Calculated properties

Task: estimate the r2SCAN result for PrEu2O3 in P-3m1 (remark: 4f moments left out; the magnetic order is undecided).
Answer: maximum local magnetic moment 6.60 μB, J<sub>s</sub> 1.67 T, absolute value of the spin polarization at E<sub>F</sub> 32 % and FM stabilisation energy against the most favourable competing order 2 meV per magnetic atom

Q: What does r2SCAN+U give for CuAlBO4 in Pnma?
A: The maximum local magnetic moment is 0.73 μB, the J<sub>s</sub> is 0.00 T and the FM stabilisation energy against the most favourable competing order is -9 meV per magnetic atom.

Q: What does r2SCAN give for TiO in Pm-3m?
A: The maximum local magnetic moment is 0.23 μB, the J<sub>s</sub> is 0.21 T, the absolute value of the spin polarization at E<sub>F</sub> is 14 % and the FM stabilisation energy against the most favourable competing order is 7 meV per magnetic atom.

Task: estimate the r2SCAN result for calcium ruthenium oxide (Ca<sub>3</sub>RuO<sub>6</sub>) in R-3.
Answer: maximum local magnetic moment 1.17 μB, J<sub>s</sub> 0.17 T, absolute value of the spin polarization at E<sub>F</sub> 100 % and FM stabilisation energy against the most favourable competing order 17 meV per magnetic atom

In experiments on YNi3 (R-3m), the ordered moment is 0.065 μB (for Ni, neutron diffraction) and the saturation moment per atom is 0.03 μB (magnetic measurement).
Task: estimate the r2SCAN result for the Y-Ni compound YNi<sub>3</sub> in P-4m2.
Answer: maximum local magnetic moment 0.61 μB, J<sub>s</sub> 0.13 T, absolute value of the spin polarization at E<sub>F</sub> 43 % and FM stabilisation energy against the most favourable competing order 49 meV per magnetic atom

Task: estimate the r2SCAN+U result for K16CoMo7O32 in Pm (remark: the magnetic order is undecided).
Answer: maximum local magnetic moment 0.54 μB, J<sub>s</sub> 0.01 T and FM stabilisation energy against the most favourable competing order 0.0 meV per magnetic atom

Q: What does r2SCANh give for cesium thorium iodide (CsTh<sub>2</sub>I<sub>5</sub>) in P-1?
A: The maximum local magnetic moment is 0.10 μB and the J<sub>s</sub> is 0.00 T.

Experiment gives CuFeO2 (R-3m) an ordered moment of 4.4 μB (for Fe, by neutron diffraction) and a saturation moment per atom of 1.25 μB (delafossite, rhombohedral, powder, in a saturating field, 8 K, pulsed-field magnetization).
Task: estimate the r2SCAN result for rhombohedral copper(I) ferrite.
Answer: maximum local magnetic moment 3.86 μB, J<sub>s</sub> 0.00 T and FM stabilisation energy against the most favourable competing order -34 meV per magnetic atom

Task: estimate the r2SCAN result for silver platinum oxide (Ag<sub>3</sub>Pt<sub>3</sub>O<sub>8</sub>) in P4<sub>1</sub>2<sub>1</sub>2 (remark: the magnetic order is undecided).
Answer: maximum local magnetic moment 0.34 μB and J<sub>s</sub> 0.06 T

Task: estimate the r2SCAN+rVV10 result for BaZrBi in I4/mmm.
Answer: maximum local magnetic moment 0.47 μB, J<sub>s</sub> 0.00 T, absolute value of the spin polarization at E<sub>F</sub> 0.00 % and FM stabilisation energy against the most favourable competing order -10 meV per magnetic atom

Task: estimate the r2SCAN result for CrNbO4 in I41md.
Answer: maximum local magnetic moment 2.37 μB, J<sub>s</sub> 0.00 T and FM stabilisation energy against the most favourable competing order -3 meV per magnetic atom

Task: estimate the r2SCAN result for the Co-Au-Ga compound Co<sub>15</sub>AuGa<sub>16</sub> in Fm-3m.
Answer: maximum local magnetic moment 1.13 μB, J<sub>s</sub> 0.01 T, absolute value of the spin polarization at E<sub>F</sub> 7 % and FM stabilisation energy against the most favourable competing order -36 meV per magnetic atom